Computed values

Formula  Space group  Case  Functional  Remark  Result  measured
O  Cmcm  pressurized to 1.5 GPa  HSE06+D3  without LO-TO splitting  ω_max(Γ) 1724 cm-1  -
zirconium manganese cobalt germanide (ZrMnCoGe)  F-43m  biaxial ε∥ = +3%, (001) plane  rev-vdW-DF2  -  lowest zone-centre optic mode frequency (negative when imaginary) 165.9 cm-1  -
intermetallic TiWMoIr  F-43m  -  DFT-PBEsol  -  bulk elastic modulus 277 GPa  -
magnesium zinc cadmium oxide (Mg₂Zn₂CdO₅)  Cm  -  MS-PBEl  -  calculated band gap 1.22 eV  -
ordered Si₀.₅Sn₀.₅  Imm2  uniaxial strain ε = -4.5% along [001]  DFT (LDA)  -  calculated band gap 0.00 eV  -
Bi6WO12  R-3  -  DFT-PBEsol  -  electron effective mass m* 0.77 m_0  -
lutetium selenide (Lu₂Se₃)  R-3c  -  DFT-HSE06  -  calculated band gap 2.89 eV  -
Hg3STe2  P3m1  -  DFT-HSE06  -  calculated band gap 0.00 eV  -
silver indium telluride (AgInTe₂)  C2/m  -  DFT-HSE06  -  average volume per atom 27.2 Å3/atom  AgInTe2 (I-42d): volume 33.02 Å³/atom (diffraction)
TiRh3  Pm-3m  +3% uniaxial strain along [111], other dimensions held  PET-MAD-S 1.6 (machine-learned potential)  without LO-TO splitting  ω_max(Γ) 222 cm-1  -
S₃Se₂SnZn₄  Imm2  -  DFT (LDA)  doubtful: it includes the strain energy of another functional's geometry  formation energy from the elements -0.51 eV atom⁻¹  -
C49 TiSi2  Cmcm  -  DFT-HSE06  -  formation energy from the elements -0.59 eV atom⁻¹  TiSi2 (Fddd): formation enthalpy -171 kJ/mol (solute-solvent drop calorimetry)
intermetallic Ti₄PtLi  P4/mmm  biaxial ε∥ = -2.4%, (110) plane  rev-vdW-DF2  -  average volume per atom 16.2 Å3/atom  -
BeZnPb2P2As2  P1  -  DFT-r2SCAN  -  formation energy from the elements -0.11 eV atom⁻¹  -
intermetallic Sc₃RhAl₃Sn₂  P-62m  -  r2SCAN+D3(BJ)  -  average volume per atom 19.1 Å3/atom  -
intermetallic TaFePtPd  I-4m2  -  DFT-PBEsol  -  average DOS within approximately ±0.2 eV of the Fermi level 1.093 states/eV per atom; mean magnitude of the group velocity on the Fermi surface 2.440 10⁵ m/s; spin polarization near the Fermi level -68.63 %; maximum atom-resolved spin moment 2.038 Bohr magnetons  -
zirconium molybdenum aluminum nitride (ZrMo₂AlN₄)  P3m1  -  DFT-r2SCAN  -  average DOS within approximately ±0.2 eV of the Fermi level 0.401 states/eV per atom  -
ordered MnIn₀.₅Ga₀.₅  P4/mmm  -  DFT-HSE06  -  total magnetic moment per atom 2.11 μB/atom  -
intermetallic Ta₅Mo  C2/m  -  PET-OMat-S (machine-learned potential)  -  formation energy from the elements -0.07 eV atom⁻¹  -
lead mercury selenide (PbHgSe₂)  R3m  -  TPSS  doubtful: it includes the strain energy of another functional's geometry  formation energy from the elements -0.18 eV atom⁻¹  -
cobalt silicide (CoSi₂)  I4/mcm  pressurized to 4.5 GPa  GFN1-xTB (tight binding)  -  average volume per atom 12.7 Å3/atom  CoSi2 (Fm-3m) at ambient pressure: volume 12.87 Å³/atom (diffraction)
intermetallic CuInSn  P4₂/mmc  -  DFT-r2SCAN  -  volumetric mass density 7.685 g/cm³; average nearest-neighbor distance 2.752 Å; lattice constant a 4.472 Å; unit-cell edge length c 6.421 Å; minimum pair distance r_min around Sn sites 2.752 Å  -
wurtzite CdS  -  uniaxial strain ε = +2% along [0001]  DFT-PBEsol  -  average volume per atom 24.9 Å3/atom  unstrained CdS (P63mc): volume 25.12 Å³/atom (diffraction)
ordered Mg₀.₅Zn₀.₅Lu  Fm-3m  -  DFT-HSE06  -  calculated band gap 0.00 eV  -